Computed values

| formula | symmetry | system | theory | remark | result | experiment |
|---|---|---|---|---|---|---|
| YAgAl | P-62m | on the lattice of YCuAl | HSE06 | - | computed band-gap energy 0.0 eV | - |
| Ba2Bi2O2Te3 | C2/m | - | r2SCAN+D3(BJ) | - | mean clamped-ion dielectric constant 10.21; isotropically averaged refractive index n(λ → ∞) 3.195 | - |
| VRhSb | F-43m | at 2.5 GPa | r2SCAN+rVV10 | - | total magnetic moment per atom 0.3 Bohr magnetons per atom | - |
| K2CdTe2 | Ibam | - | PET-OMAD-S+D3(BJ) (machine-learned potential) | - | average volume per atom 35 Å^3/atom | - |
| LaMnFeGe2 | I-4m2 | - | HSE03 | - | computed band-gap energy 0.0 eV | - |
| MnGa | Cmcm | +2.4% shear strain between [100] and [010] | LDA | - | N(E) within ~0.2 eV of EF 0.678 states/eV per atom; mean Fermi speed 3.284 10⁵ m/s; spin polarization ratio near the Fermi energy -18.21 %; largest on-site spin moment 2.650 μ_B | - |
| ordered Sc0.8Ga0.2N | R-3m | - | r2SCAN+D3(BJ) | - | conduction-band effective mass 0.34 m₀ | - |
| ZrPt2S2Se4 | Cm | - | r2SCAN+D3(BJ) | doubtful | hole conductivity effective mass (directional harmonic mean) 0.956 m₀ | - |
| ZrCuSn | P63mc | - | r²SCAN | - | intrinsic resistivity at 300 K 45 micro-ohm cm | - |
| NiAsSe | Pmn21 | - | SevenNet-l3i5 (machine-learned potential) | - | heat of formation -0.3 eV per atom | - |
| 4H-tin disulfide | P63mc | - | HSE06+D3(BJ) | - | computed band-gap energy 2.2 eV | band gap = 2.22 eV (4-layer polytype, optical absorption) |
| Ag3BiS4 | I-42m | on the lattice of Ag3BiSe4 | PBEsol | without LO-TO splitting | highest phonon wavenumber at q = 0 (without LO–TO splitting) 202 1/cm | - |